First-principles data

Experimentally, KNbO3 (Amm2) has a volume of 12.94 Å³/atom (diffraction).
Task: estimate the DFT-r2SCAN result for orthorhombic potassium niobate (KNbO3) (Amm2, orthorhombic).
Answer: V/N 13.0 Å3/atom

Q: What does DFT-r2SCAN give for triclinic PrAl22O34 (P1, triclinic)?
A: The bulk elastic modulus is 161 GPa.

Task: estimate the r2SCAN+rVV10 result for the (0001) facet of trigonal Rh5Te8 (P-3m1, trigonal).
Answer: γ_surf 0.58 J m⁻²

Q: What does r2SCAN+rVV10 give for Ag2HgGeTe4 (I-4)?
A: The magnetization M is 0.00 μB per atom.